Relaxed structures from a DFT study of Mn on Si's site in HfSiO4 (I41/amd)

They can include metastable forms and reference structures, such as a clean host or a free molecule. Learned potentials proposed many of the starting structures, and made any amorphous part.

A periodic cell (Hf16MnO64Si15, charge +3, net moment 2 μB), relaxed in DD-RSH-CAM:
96
Lattice="6.5812 -6.5812 5.9708 6.5812 6.5812 5.9708 -6.5812 -6.5812 5.9708" pbc="T T T"
O -1.203 -1.633 2.647
O 1.2 -1.633 2.645
Si 0.001 -1.63 3.728
Hf 3.445 1.645 3.748
O 3.297 -2.849 4.143
O 3.288 -0.432 4.147
O -0.012 -2.822 4.816
O 0.031 -0.383 4.765
Hf 0.001 -4.933 5.226
Si 3.294 -1.645 5.214
O -4.527 -4.931 5.642
O -2.111 -4.933 5.631
O 2.092 -4.946 5.628
O 4.522 -4.947 5.648
O 2.096 1.631 5.627
O 4.511 1.631 5.657
O 2.091 -1.652 6.294
O 4.503 -1.639 6.289
Si -3.312 -4.943 6.716
Si 3.293 -4.948 6.697
Hf -0.002 -1.658 6.718
Hf 6.597 -1.534 6.701
Si 3.286 1.627 6.726
Hf 6.559 4.829 6.714
O 6.568 -6.18 7.111
O -0.001 -6.135 7.125
O 0.014 -3.723 7.13
O 6.543 -3.679 7.113
O 6.58 0.459 7.141
O 6.572 2.831 7.142
O -3.313 -6.145 7.801
O 3.306 -6.136 7.793
O -3.313 -3.747 7.809
O 3.309 -3.747 7.778
O 3.288 0.442 7.831
O 3.29 2.855 7.788
Mn 6.446 -4.931 8.133
Hf 3.296 -1.684 8.122
Hf -3.285 -8.239 8.246
Hf 3.294 -8.209 8.189
Si 0.017 -4.931 8.188
Si 6.572 1.645 8.235
O -1.197 -8.21 8.629
O 1.213 -8.213 8.625
O -1.179 -1.661 8.62
O 7.766 -1.659 8.605
O 1.253 -1.615 8.665
O 5.343 -1.619 8.655
O -1.169 -4.935 9.287
O 1.202 -4.934 9.28
O 5.35 -4.936 9.329
O 7.783 -4.935 9.258
O 5.362 1.643 9.299
O 7.773 1.646 9.302
Si 0.008 -8.217 9.701
Hf 3.191 -4.959 9.706
Si 6.578 -1.655 9.702
Si 0.015 -1.647 9.706
Hf 9.854 1.634 9.699
Hf 3.3 1.787 9.694
O 3.291 -9.388 10.116
O 3.293 -6.998 10.121
O 3.292 -2.869 10.096
O 9.87 -2.871 10.119
O 9.878 -0.456 10.109
O 3.292 -0.441 10.229
O 6.617 -2.909 10.729
O 0.013 -9.418 10.784
O 0.012 -7.004 10.777
O 0.005 -2.865 10.776
O 6.568 -0.464 10.791
O 0.017 -0.448 10.792
Hf -0.009 -11.513 11.083
Si 3.296 -8.19 11.206
Hf 0.012 -4.932 11.207
Si 9.874 -1.656 11.189
Hf 6.563 -4.934 11.326
Si 3.296 -1.808 11.274
O 2.077 -4.931 11.617
O 4.484 -4.929 11.618
O 2.088 -8.209 12.272
O 4.504 -8.205 12.272
O 2.072 -1.694 12.271
O 4.521 -1.696 12.27
O 11.082 -1.657 12.263
O 8.673 -1.645 12.269
Si 3.282 -4.942 12.7
Hf 6.615 -1.625 12.698
O 6.581 -6.142 13.114
O 6.587 -3.729 13.115
O 3.281 -6.143 13.772
O 3.282 -3.733 13.768
Hf 3.298 -8.225 14.187
Si 6.585 -4.936 14.182
O 5.385 -4.936 15.252
O 7.791 -4.937 15.251

A periodic cell (Hf16MnO64Si15, charge +3), relaxed in HSE06 with forces of up to 0.21 eV/Å left:
96
Lattice="6.5812 -6.5812 5.9708 6.5812 6.5812 5.9708 -6.5812 -6.5812 5.9708" pbc="T T T"
O -1.221 -1.634 2.654
O 1.2 -1.642 2.653
Si -0.01 -1.629 3.734
Hf 3.409 1.633 3.743
O 3.304 -2.86 4.146
O 3.298 -0.43 4.147
O -0.014 -2.828 4.832
O 0.001 -0.393 4.796
Hf 0.002 -4.946 5.224
Si 3.317 -1.646 5.217
O -2.091 -4.942 5.63
O 2.095 -4.924 5.636
O 2.089 1.637 5.617
O 4.516 1.64 5.644
O -4.543 -4.942 5.672
O 4.544 -4.935 5.667
O 2.109 -1.642 6.305
O 4.519 -1.646 6.303
Si -3.295 -4.938 6.713
Si 3.302 -4.932 6.718
Hf 0.113 -1.653 6.734
Hf 6.558 -1.533 6.722
Si 3.292 1.643 6.716
Hf 6.581 4.83 6.712
O 0.003 -6.141 7.127
O -0.01 -3.713 7.125
O 6.585 0.453 7.137
O 6.583 2.839 7.133
O 6.586 -6.17 7.172
O 6.58 -3.708 7.165
O -3.296 -6.13 7.815
O 3.295 -6.138 7.806
O -3.262 -3.701 7.772
O 3.301 -3.723 7.804
O 3.294 0.431 7.793
O 3.292 2.853 7.793
Hf -3.29 -8.236 8.206
Hf 3.286 -8.23 8.174
Si -0.002 -4.929 8.188
Mn 6.588 -4.939 8.208
Hf 3.302 -1.639 8.226
Si 6.587 1.648 8.231
O -1.21 -8.228 8.631
O 1.215 -8.229 8.638
O 5.374 -1.653 8.621
O 7.778 -1.658 8.632
O -1.21 -1.643 8.596
O 1.215 -1.644 8.633
O 5.353 -4.941 9.237
O 7.825 -4.92 9.236
O -1.191 -4.934 9.287
O 1.191 -4.923 9.284
O 7.804 1.636 9.291
O 5.377 1.654 9.298
Si -0.002 -8.228 9.71
Hf 3.178 -4.91 9.697
Si 6.571 -1.657 9.717
Si -0.015 -1.642 9.699
Hf 3.306 1.617 9.697
Hf 9.87 1.651 9.711
O 3.266 -9.452 10.133
O 3.259 -6.993 10.123
O 3.29 -2.86 10.123
O 9.866 -2.865 10.124
O 3.291 -0.438 10.123
O 9.864 -0.437 10.118
O 0.007 -9.43 10.81
O 0.006 -7.004 10.783
O -0.013 -2.866 10.771
O 6.573 -2.902 10.759
O 6.573 -0.451 10.793
O -0.011 -0.443 10.8
Hf 0.003 -11.522 11.091
Si 3.168 -8.22 11.141
Hf 0.003 -4.934 11.195
Si 3.286 -1.648 11.204
Si 9.867 -1.647 11.203
Hf 6.587 -4.927 11.31
O 2.069 -4.934 11.612
O 4.5 -4.934 11.57
O 4.501 -8.221 12.187
O 2.066 -8.226 12.299
O 4.497 -1.656 12.283
O 8.654 -1.652 12.276
O 2.068 -1.647 12.277
O 11.086 -1.643 12.272
Si 3.302 -4.943 12.672
Hf 6.573 -1.631 12.7
O 6.576 -6.152 13.108
O 6.584 -3.731 13.11
O 3.344 -6.196 13.707
O 3.291 -3.753 13.77
Hf 3.262 -8.233 14.249
Si 6.582 -4.94 14.185
O 5.374 -4.938 15.257
O 7.792 -4.942 15.256

A periodic cell (Hf16MnO64Si15, charge +2, net moment 1 μB), relaxed in HSE06 with forces of up to 0.16 eV/Å left:
96
Lattice="6.5812 -6.5812 5.9708 6.5812 6.5812 5.9708 -6.5812 -6.5812 5.9708" pbc="T T T"
O -1.205 -1.643 2.644
O 1.206 -1.639 2.645
Si 0 -1.637 3.732
Hf 3.4 1.645 3.737
O 3.296 -2.859 4.148
O 3.292 -0.427 4.148
O 0.001 -2.842 4.814
O -0.002 -0.391 4.778
Hf 0.003 -4.937 5.227
Si 3.292 -1.645 5.224
O -2.095 -4.936 5.636
O 2.098 -4.937 5.638
O 2.085 1.645 5.618
O 4.515 1.645 5.643
O -4.548 -4.937 5.672
O 4.55 -4.937 5.671
O 2.078 -1.639 6.301
O 4.51 -1.644 6.301
Si -3.301 -4.937 6.717
Si 3.304 -4.936 6.718
Hf -0.001 -1.659 6.72
Hf 6.581 -1.534 6.713
Si 3.29 1.645 6.713
Hf 6.581 4.824 6.713
O 0.001 -6.147 7.125
O 0.001 -3.725 7.125
O 6.582 0.455 7.135
O 6.582 2.835 7.135
O 6.585 -6.172 7.176
O 6.585 -3.7 7.176
O -3.301 -6.142 7.805
O 3.299 -6.144 7.805
O -3.301 -3.731 7.805
O 3.299 -3.729 7.805
O 3.291 0.436 7.791
O 3.291 2.854 7.791
Hf -3.284 -8.236 8.21
Hf 3.285 -8.232 8.211
Si 0 -4.936 8.188
Mn 6.585 -4.936 8.207
Hf 3.285 -1.641 8.211
Si 6.582 1.645 8.234
O -1.209 -8.228 8.63
O 1.209 -8.228 8.63
O 7.788 -1.652 8.616
O -1.209 -1.645 8.63
O 1.209 -1.646 8.63
O 5.376 -1.649 8.614
O 5.351 -4.937 9.247
O -1.192 -4.936 9.285
O 1.192 -4.936 9.286
O 7.811 -4.937 9.26
O 5.371 1.645 9.297
O 7.794 1.645 9.296
Si 0 -8.229 9.707
Hf 3.187 -4.936 9.703
Si 6.581 -1.655 9.703
Si 0 -1.644 9.707
Hf 3.304 1.645 9.701
Hf 9.86 1.645 9.7
O 3.284 -9.44 10.119
O 3.291 -7.008 10.12
O 3.291 -2.865 10.12
O 9.873 -2.865 10.119
O 3.284 -0.433 10.119
O 9.877 -0.433 10.119
O 6.579 -2.901 10.748
O 0 -9.432 10.805
O -0.001 -7.002 10.776
O -0.001 -2.871 10.777
O 6.583 -0.45 10.785
O 0 -0.441 10.805
Hf -0.002 -11.518 11.081
Si 3.289 -8.226 11.196
Hf -0.003 -4.936 11.196
Si 3.289 -1.647 11.196
Si 9.873 -1.647 11.195
Hf 6.579 -4.937 11.299
O 2.067 -4.937 11.611
O 4.495 -4.937 11.584
O 2.071 -8.225 12.271
O 4.503 -8.224 12.273
O 8.659 -1.652 12.272
O 2.071 -1.648 12.271
O 4.503 -1.649 12.273
O 11.091 -1.647 12.271
Si 3.293 -4.936 12.682
Hf 6.58 -1.633 12.691
O 6.583 -6.144 13.105
O 6.583 -3.729 13.105
O 3.292 -6.145 13.761
O 3.291 -3.728 13.761
Hf 3.297 -8.218 14.181
Si 6.582 -4.936 14.179
O 5.373 -4.936 15.253
O 7.79 -4.936 15.253

A periodic cell (Hf16MnO64Si15, charge -1, net moment 4 μB), relaxed in HSE06 with forces of up to 0.20 eV/Å left:
96
Lattice="6.5812 -6.5812 5.9708 6.5812 6.5812 5.9708 -6.5812 -6.5812 5.9708" pbc="T T T"
O -1.193 -1.588 2.635
O 1.227 -1.636 2.672
Si 0.003 -1.633 3.728
Hf 3.268 1.626 3.779
O 3.326 -0.448 4.144
O 3.3 -2.869 4.163
O -0.009 -2.862 4.791
O -0.058 -0.456 4.841
Hf 0.002 -4.935 5.226
Si 3.289 -1.647 5.224
O 4.48 -4.993 5.61
O -4.479 -4.879 5.608
O -2.074 -4.927 5.657
O 2.074 -4.945 5.659
O 4.517 1.641 5.658
O 2.094 1.664 5.727
O 2.067 -1.635 6.285
O 4.487 -1.609 6.305
Si -3.302 -4.937 6.72
Si 3.303 -4.933 6.721
Hf 6.561 -1.668 6.671
Hf -0.011 -1.648 6.707
Hf 6.599 4.961 6.673
Si 3.322 1.654 6.753
O 6.782 -6.195 6.924
O 6.383 -3.676 6.925
O 0.002 -6.144 7.123
O -0.002 -3.727 7.123
O 6.578 0.431 7.143
O 6.587 2.86 7.142
O -3.3 -6.162 7.777
O 3.348 -6.129 7.815
O -3.348 -3.743 7.815
O 3.3 -3.709 7.777
O 3.319 0.439 7.823
O 3.342 2.874 7.816
Hf -3.288 -8.228 8.214
Hf 3.308 -8.208 8.208
Si 0.001 -4.936 8.208
Mn 6.581 -4.936 8.21
Hf 3.289 -1.644 8.207
Si 6.581 1.646 8.212
O -1.206 -8.198 8.597
O 1.229 -8.176 8.605
O -1.227 -1.696 8.604
O 1.207 -1.673 8.598
O 5.355 -1.654 8.643
O 7.775 -1.702 8.604
O -1.214 -4.94 9.277
O 1.215 -4.93 9.278
O 5.374 1.648 9.299
O 7.79 1.644 9.297
O 7.842 -5.134 9.495
O 5.322 -4.736 9.496
Si 0.008 -8.194 9.668
Hf 3.314 -4.917 9.745
Si -0.008 -1.677 9.668
Si 6.58 -1.657 9.699
Hf 9.869 1.635 9.716
Hf 3.294 1.659 9.711
O 3.31 -9.417 10.107
O 3.296 -7.004 10.131
O 9.867 -2.868 10.13
O 3.256 -2.841 10.114
O 9.854 -0.452 10.107
O 3.282 -0.422 10.134
O 0.019 -9.423 10.694
O -0.018 -0.448 10.694
O -0.004 -7 10.763
O 0.005 -2.871 10.764
O 6.638 -2.833 10.812
O 6.59 -0.428 10.762
Hf -0.001 -11.516 11.167
Si 3.285 -8.221 11.196
Hf -0.001 -4.936 11.194
Hf 6.583 -4.936 11.223
Si 9.878 -1.65 11.195
Si 3.293 -1.643 11.196
O 2.065 -4.931 11.627
O 4.487 -4.954 11.696
O 2.068 -8.231 12.261
O 4.483 -8.244 12.284
O 2.095 -1.679 12.277
O 4.514 -1.654 12.258
O 8.68 -1.626 12.282
O 11.095 -1.639 12.26
Si 3.259 -4.944 12.723
Hf 6.596 -1.641 12.68
O 6.578 -6.161 13.124
O 6.585 -3.71 13.124
O 3.24 -6.163 13.787
O 3.262 -3.73 13.793
Hf 3.274 -8.245 14.182
Si 6.582 -4.935 14.181
O 5.356 -4.939 15.237
O 7.807 -4.932 15.238

A periodic cell (Hf16MnO64Si15, charge +2, net moment 1 μB), relaxed in DD-RSH-CAM with forces of up to 0.30 eV/Å left:
96
Lattice="6.5812 -6.5812 5.9708 6.5812 6.5812 5.9708 -6.5812 -6.5812 5.9708" pbc="T T T"
O -1.203 -1.633 2.644
O 1.196 -1.638 2.649
Si -0.005 -1.633 3.728
Hf 3.387 1.645 3.742
O 3.292 -2.849 4.149
O 3.289 -0.431 4.152
O 0 -2.825 4.814
O -0.034 -0.378 4.758
Hf 0.006 -4.936 5.22
Si 3.286 -1.642 5.224
O -2.091 -4.937 5.643
O 2.097 1.645 5.648
O 4.507 1.645 5.648
O -4.523 -4.937 5.659
O 2.103 -4.937 5.652
O 4.534 -4.937 5.661
O 2.078 -1.636 6.3
O 4.496 -1.637 6.298
Si -3.295 -4.936 6.715
Si 3.312 -4.936 6.721
Hf -0.008 -1.667 6.719
Hf 6.577 -1.542 6.71
Si 3.3 1.645 6.729
Hf 6.577 4.831 6.71
O 6.604 -6.185 7.11
O -0.006 -6.138 7.127
O -0.006 -3.735 7.127
O 6.604 -3.688 7.11
O 6.579 0.458 7.141
O 6.579 2.832 7.141
O -3.307 -6.134 7.802
O 3.316 -6.13 7.816
O -3.307 -3.739 7.802
O 3.317 -3.742 7.817
O 3.298 0.443 7.802
O 3.298 2.846 7.801
Mn 6.712 -4.936 8.126
Hf -3.295 -8.234 8.211
Hf 3.288 -8.237 8.21
Si -0.016 -4.936 8.19
Hf 3.288 -1.635 8.209
Si 6.584 1.645 8.234
O -1.205 -8.22 8.625
O 1.201 -8.214 8.627
O -1.204 -1.653 8.625
O 1.201 -1.66 8.627
O 5.378 -1.659 8.615
O 7.778 -1.654 8.62
O -1.197 -4.936 9.286
O 1.169 -4.936 9.287
O 5.382 -4.937 9.254
O 7.806 -4.937 9.323
O 5.383 1.645 9.299
O 7.788 1.645 9.297
Si -0.003 -8.222 9.701
Hf 3.135 -4.937 9.72
Si -0.003 -1.651 9.701
Si 6.576 -1.659 9.699
Hf 3.311 1.645 9.713
Hf 9.86 1.645 9.705
O 3.286 -9.425 10.12
O 3.293 -7.006 10.124
O 3.293 -2.867 10.123
O 9.87 -2.86 10.122
O 3.286 -0.448 10.12
O 9.873 -0.443 10.12
O 6.547 -2.913 10.729
O -0.002 -9.421 10.786
O -0.004 -7.006 10.774
O -0.004 -2.867 10.775
O -0.002 -0.452 10.786
O 6.582 -0.466 10.785
Hf 0.003 -11.518 11.088
Si 3.289 -8.22 11.197
Hf -0.011 -4.937 11.209
Si 3.289 -1.652 11.197
Si 9.867 -1.649 11.195
Hf 6.605 -4.937 11.331
O 2.069 -4.936 11.62
O 4.489 -4.936 11.59
O 2.077 -8.212 12.267
O 4.494 -8.22 12.274
O 2.078 -1.661 12.267
O 4.494 -1.653 12.274
O 8.659 -1.656 12.271
O 11.077 -1.654 12.268
Si 3.296 -4.937 12.687
Hf 6.574 -1.625 12.691
O 6.587 -6.14 13.117
O 6.587 -3.733 13.117
O 3.294 -6.138 13.763
O 3.294 -3.734 13.762
Hf 3.287 -8.221 14.18
Si 6.585 -4.936 14.189
O 5.381 -4.936 15.254
O 7.789 -4.936 15.256
